Q: What does PET-OMAD-S+D3(BJ) (machine-learned potential) give for Cd2Hg3Se2TeS2 [Pm]?
A: The volume is 27 Å³ per atom.

Experiment gives C4H6Cl10Si4 (P-1) at ambient pressure a volume of 18.94 Å³/atom (293 K, diffraction).
Task: estimate the PET-OMAD-S+D3(BJ) (machine-learned potential) result for C4H6Cl10Si4 [P-1] (at 2 GPa).
Answer: volume 16 Å³ per atom

Task: estimate the PET-OMat-S (machine-learned potential) result for VCu [P4/mmm].
Answer: volume 13 Å³ per atom

Task: estimate the DFT-r2SCAN result for the potassium barium mercury antimonide KBaHgSb [P4̄3m].
Answer: volume 36 Å³ per atom

Task: estimate the r2SCAN+rVV10 result for MoSe₃Te₃W₂ [P3m1] (under 1 GPa pressure).
Answer: volume 23 Å³ per atom

Q: What does DFT-PBEsol give for intermetallic Li₇Mg₅Ni₄Ag₂ [Cm] (-0.5% (001) biaxial strain)?
A: The volume is 15 Å³ per atom.

Q: What does PET-MAD-S 1.6 (machine-learned potential) give for Cu2CdGeSe2Te2 [P1] (P1 order with 50% unlike pairs)?
A: The volume is 26 Å³ per atom.

Task: estimate the DFT-r2SCAN result for Mg2Cd3Se5 [I-4m2].
Answer: volume 28 Å³ per atom

Task: estimate the SevenNet-l3i5 (machine-learned potential) result for the lanthanum erbium indium oxide La₂Er₂In₂O [I4/mmm].
Answer: volume 27 Å³ per atom

Task: estimate the DFT-r2SCAN result for Ag₅F₄I [I4/m].
Answer: volume 17 Å³ per atom

Q: What does TM give for intermetallic Pd₃Al₇ [Im3̄m]?
A: The volume is 16 Å³ per atom.

Q: What does DFT-PBEsol give for the ruthenium silicide Ru₃Si₄ [C2/m]?
A: The volume is 14 Å³ per atom.

Measurements on unstrained CeCo3B2 (P6/mmm) find a volume of 11.23 Å³/atom (diffraction).
Task: estimate the PET-OMat-S (machine-learned potential) result for the cerium cobalt boride CeCo₃B₂ [P6/mmm] (+2% (0001) biaxial strain).
Answer: volume 11 Å³ per atom

Q: What does DFT-PBEsol give for intermetallic CrRh₃ [Pm3̄m] (+1% (001) biaxial strain)?
A: The volume is 13 Å³ per atom.

Task: estimate the SevenNet-l3i5 (machine-learned potential) result for In₂N₂OSZn₂ [Pm].
Answer: volume 16 Å³ per atom

Q: What does DFT-r2SCAN give for intermetallic WMo₂Co [R3̄m]?
A: The volume is 15 Å³ per atom.

Q: What does GFN1-xTB (tight binding) give for intermetallic Ag₉Cu [P4/m]?
A: The volume is 18 Å³ per atom.

Experimentally, C6H6 (P21/c) has a volume of 9.30 Å³/atom (298 K, diffraction).
Task: estimate the r2SCAN+D3(BJ)-ATM result for monoclinic benzene (C6H6) [P21/c].
Answer: volume 9 Å³ per atom

Q: What does DFT-PBEsol give for Al5HfN6 [C2/m]?
A: The volume is 9 Å³ per atom.

Q: What does PET-OMat-S (machine-learned potential) give for intermetallic Fe₄Co [C2/m]?
A: The volume is 12 Å³ per atom.

Q: What does SevenNet-0 (machine-learned potential) give for BiSbU [P4/nmm] (+1.2% (100) biaxial strain)?
A: The volume is 29 Å³ per atom.

Task: estimate the vdW-DF2 result for WMo2TaSe8 [P3m1].
Answer: volume 24 Å³ per atom

Task: estimate the DFT-PBEsol result for As₆GaIn₆Sb [R3m].
Answer: volume 28 Å³ per atom

Task: estimate the MACE-MPA-0 (machine-learned potential) result for the strontium manganese nickel arsenide SrMnNiAs₂ [I4̄m2] (remark: doubtful: it relaxed to a cell whose proportions differ from the given one's by over 8%).
Answer: volume 20 Å³ per atom

Task: estimate the PET-OMAD-S (machine-learned potential) result for TaZrW2C4 [P2/m].
Answer: volume 11 Å³ per atom

Task: estimate the DFT-PBEsol result for HfZrTi2Nb4Ge4 [Amm2] (+1% uniaxial strain along [100]).
Answer: volume 17 Å³ per atom

In the lab, Ac2O3 (P-3m1) shows a volume of 18.16 Å³/atom (diffraction).
Q: What does DFT-HSE06 give for Ac₂O₃ (actinium(III) oxide) [P3̄m1]?
A: The volume is 18 Å³ per atom.

Q: What does N12 give for the platinum cobalt germanide PtCo₃Ge₂ [P6̄m2]?
A: The volume is 12 Å³ per atom.

Task: estimate the DFT-r2SCAN result for the cobalt gallium germanide Co₂Ga₂Ge [P3̄m1].
Answer: volume 13 Å³ per atom

Task: estimate the MACE-MPA-0 (machine-learned potential) result for GeNaNbO₆Sr [F4̄3m].
Answer: volume 12 Å³ per atom

Task: estimate the PET-OMat-S (machine-learned potential) result for intermetallic Pd₃PtNi₆ [Pm] (Pm chemical order, 18% hetero-pairs).
Answer: volume 13 Å³ per atom

Q: What does DFT-PBEsol give for ordered Si₀.₃Ge₀.₇ [I4̄m2]?
A: The volume is 22 Å³ per atom.